First-principles data

SevenNet-l3i5+D3(BJ) (machine-learned potential) predicts that Zn3Hg2Se4Te in R3m (+0.5% biaxial strain in the (0001) plane) has a volume per atom of 26.6 Å³ per atom. r2SCAN gives MoZr2HfN4 in P-6m2 a volume per atom of 11.4 Å³ per atom. HSE06 predicts that CaPdGa2Sn in I4mm has a volume per atom of 21.2 Å³ per atom. WC predicts that Al2GeSi in Cm has a volume per atom of 17.4 Å³ per atom. r²SCAN+D3(BJ)-ATM gives Hg2CdMgS4 in Pm a volume per atom of 24.7 Å³ per atom. r2SCAN predicts that wurtzite GaAs (-1.5% biaxial strain in the (11-20) plane) has a volume per atom of 22.3 Å³ per atom. In experiments on unstrained GaAs (F-43m), the volume is 22.59 Å³/atom (diffraction). HISS gives BiPtTe in Pmn21 a volume per atom of 25.8 Å³ per atom. r²SCAN-L gives Hf2GeN in P63/mmc (+2.4% biaxial strain in the (0001) plane) a volume per atom of 15.6 Å³ per atom.